First-principles data

In experiments on MgSiO3 (Pbca), the volume is 10.40 Å³/atom (diffraction). We ran GGA-PBEsol on MgSiO3 (No. 72) and found that its atomic volume is 14.1 A^3/atom.
When Y2PS (No. 123) is calculated with GGA-PBE, the atomic volume is 21.9 A^3/atom.
When ThWB4 (No. 65) is calculated with PET-OMat-S (machine-learned potential), the atomic volume is 11.4 A^3/atom.
We ran MACE-MPA-0+D3(BJ) (machine-learned potential) on Ag4BrClI2 (I4mm) (remark: doubtful: it relaxed to a cell whose proportions differ from the given one's by over 8%) and found that its atomic volume is 27.5 A^3/atom.
As measured, ZnAs (Pbca) has a volume of 19.49 Å³/atom (300 K, diffraction). When orthorhombic ZnAs is calculated with BLYP+D3, the atomic volume is 20.4 A^3/atom.
When Ni9Al2Ge (No. 164) is calculated with SevenNet-l3i5 (machine-learned potential), the atomic volume is 11.3 A^3/atom.
When Ba2LaNbO6 (C2/m) is measured, the volume is 16.10 Å³/atom (diffraction). When Ba2LaNbO6 (No. 12) is calculated with PET-MAD-S 1.6 (machine-learned potential), the atomic volume is 16.2 A^3/atom.
When FeCo2 (No. 164) is calculated with GGA-PBEsol, the atomic volume is 10.7 A^3/atom.
We ran GGA-PBE on Ge3C (P-4m2) and found that its atomic volume is 17.7 A^3/atom.
When PbMg5S2Se4 (No. 8) is calculated with PET-OMat-S+D3(BJ) (machine-learned potential), the atomic volume is 26.4 A^3/atom.
We ran EAM (force field) on Al6AgAu (No. 123) and found that its atomic volume is 16.8 A^3/atom.
When Ba2TiRuO6 (P4/mmm) is calculated with MACE-MPA-0 (machine-learned potential), the atomic volume is 13.3 A^3/atom.
When CoNiAl2 (No. 25) is calculated with GGA-PBE, the atomic volume is 12.4 A^3/atom.
When ScN (Fm-3m) is measured, the volume is 10.94 Å³/atom (diffraction). When rock-salt ScN (No. 225) is calculated with GGA-PBEsol, the atomic volume is 11.2 A^3/atom.
Measurements on MgCl2 (P-3m1) find a volume of 22.68 Å³/atom (diffraction). We ran PET-OMAD-S+D3(BJ) (machine-learned potential) on β-MgCl2 and found that its atomic volume is 20.9 A^3/atom.
When ordered Na0.25Li0.75TaO3 (No. 155) is calculated with SevenNet-0 (machine-learned potential), the atomic volume is 11.3 A^3/atom.
As measured, C (Fmmm) has a volume of 8.74 Å³/atom (diffraction). When C (No. 69) is calculated with LDA, the atomic volume is 8.7 A^3/atom.
When PbSi2Ge3 (I-4m2) is calculated with PET-OMAD-S (machine-learned potential), the atomic volume is 24.3 A^3/atom.
When LaYZr2O7 (No. 74) is calculated with GGA-PBE, the atomic volume is 14.0 A^3/atom.
Experiment gives CoFe (Pm-3m) a volume of 11.66 Å³/atom (diffraction). We ran MACE-MPA-0 (machine-learned potential) on CoFe (No. 166) and found that its atomic volume is 11.6 A^3/atom.
We ran GGA-PBEsol on Sn2SiGe3 (No. 156) and found that its atomic volume is 26.0 A^3/atom.
When Ag12In2GaSn (No. 139) is calculated with GGA-PBEsol, the atomic volume is 17.3 A^3/atom.
In the lab, InTe (Fm-3m) shows a volume of 29.22 Å³/atom (diffraction). When InTe (No. 12) is calculated with GGA-PBEsol, the atomic volume is 30.2 A^3/atom.
We ran MACE-MPA-0 (machine-learned potential) on SrZrO2 (R3m) and found that its atomic volume is 18.1 A^3/atom.
As measured, Ba2SnO4 (I4/mmm) has a volume of 16.17 Å³/atom (diffraction). We ran GGA-PBE on Ba2SnO4 (No. 139) and found that its atomic volume is 17.1 A^3/atom.
We ran SevenNet-l3i5+D3(BJ) (machine-learned potential) on MgHfTiO5 (No. 12) and found that its atomic volume is 12.4 A^3/atom.
We ran GGA-PBEsol on Pb3ZrSn2O9 (No. 38) and found that its atomic volume is 14.0 A^3/atom.
When ordered Sr3Al0.5Ga0.5N3 (No. 174) is calculated with PET-OMat-S (machine-learned potential), the atomic volume is 19.6 A^3/atom.
When Zr2VW3Si3 (No. 38) is calculated with r²SCAN, the atomic volume is 15.9 A^3/atom.
Experiment gives Li3As (P63/mmc) a volume of 16.27 Å³/atom (diffraction). When Li3As (No. 191) is calculated with PBE+D3(BJ), the atomic volume is 20.8 A^3/atom.
We ran PET-OMAD-S (machine-learned potential) on NaBiTe2 (No. 160) and found that its atomic volume is 39.3 A^3/atom.
When In2GaP2As (Imm2) is calculated with r²SCAN, the atomic volume is 24.6 A^3/atom.